Calculated properties

MgCd4S5 (R3m), -3.6% biaxial strain in the (11-20) plane, other dimensions held by PET-MAD-S 1.6 (machine-learned potential) => energy difference ΔE with respect to the unstrained lattice 28.26 meV per atom, average in-plane stress (tensile positive) -5.381 GPa
Nb₂PtPd (P4/mmm) by r2SCAN-L => calculated band gap Eg 0.00 eV
BaTiAs₂O₈ (C2/m) by G0W0+BSE => binding energy of the first direct exciton 1.196 eV, refractive index at λ = 589 nm from the Bethe–Salpeter equation 1.859
Sc₂HfZrN₂O₄ (C2) by GGA-PBEsol (remark: without LO-TO splitting) => highest-frequency Γ mode without LO–TO splitting 828 cm⁻¹
Cs₂PuCl₆ (P3̄m1), +2.4% (112̄0) biaxial strain by PBE0 => calculated band gap Eg 3.85 eV
Ru2GeSi (Fm-3m) by PBEsol+DMFT => calculated band gap Eg 0.00 eV; vs experiment: RuSi0.5Ge0.5 (alloy, P213): band gap 0.2 eV (electrical transport)
K₂PbTiTe₄ (P2/m) by SevenNet-0 (machine-learned potential) => ΔHf -0.81 eV atom⁻¹
MnPtF₆ (R3̄), +3% strain along the [112̄0] axis, no transverse cell relaxation by PBEsol+DMFT => maximum long-time d-shell magnetic moment in the paramagnetic phase 4.880 μ_B, largest instantaneous d-shell magnetic moment 4.893 μ_B
CsNaC₂ (Pmmn) by r²SCAN => static relative permittivity 7.0
rock salt CdO, under uniaxial strain of -2.4% in the [001] direction by HSE => calculated smallest valence-to-conduction band gap at the same k-point 2.279 eV, energy difference ΔE with respect to the unstrained lattice 3.321 meV per atom, longitudinal stress in uniaxial tension (+) or compression (−) -3.496 GPa; vs experiment: unstrained CdO (rock salt, Fm-3m): smallest direct gap 2.3 eV
LaPtSi (I4₁md) by vdW-DF-cx => density of states N(E) averaged over approximately EF ± 0.2 eV 0.649 states/eV per atom
Na₆AsPS₈ (Pm) by r2SCAN+D3(BJ)-ATM (remark: doubtful: it includes the strain energy of another functional's geometry) => ΔHf -0.99 eV atom⁻¹
Cd₂SeTe (P4̄m2), under uniaxial strain of -0.75% in the [001] direction by Stillinger-Weber (force field) => energy difference ΔE with respect to the unstrained lattice 0.261 meV per atom, longitudinal stress in uniaxial tension (+) or compression (−) -0.374 GPa
Cs₃Bi₃Te₂SSe₃ (Cm) by HISS => average volume per atom 35.8 A^3/atom
Zr2W3Al (R-3m) by SevenNet-0 (machine-learned potential) => average volume per atom 18.6 A^3/atom
TiNiCuAl (F-43m), at 8 GPa by BEEF-vdW (remark: without LO-TO splitting) => highest-frequency Γ mode without LO–TO splitting 324 cm⁻¹
Na₂MgZnB₂N₄ (C222) by r²SCAN => Zn–neighbour distance averaged over the 4 closest atoms 2.181 Å
Sc₂Sn (I4/mmm) by GGA-PBEsol => lowest q = 0 optical phonon frequency ν_opt (minus sign if imaginary) 145.5 cm⁻¹
GaAlS₃ (R32) by r²SCAN (remark: without LO-TO splitting) => highest-frequency Γ mode without LO–TO splitting 397 cm⁻¹
BaWF₆ (Fm3̄m), under uniaxial strain of -1% in the [001] direction by SevenNet-l3i5 (machine-learned potential) => energy difference ΔE with respect to the unstrained lattice 0.906 meV per atom, longitudinal stress in uniaxial tension (+) or compression (−) -1.200 GPa
Zr₅Pt₃ (P4̄m2) by GGA-PBEsol => average volume per atom 18.6 A^3/atom
Fe₅Ir (C2/m) by HSE => net spin moment 2.62 μB per atom
Rh₂ZnAl (P4/mmm) by AM05 => density of states N(E) averaged over approximately EF ± 0.2 eV 0.276 states/eV per atom, mean carrier speed at the Fermi energy 7.237 10⁵ m/s
CuTaSn (P6₃/mmc) by HSE => density of states N(E) averaged over approximately EF ± 0.2 eV 0.608 states/eV per atom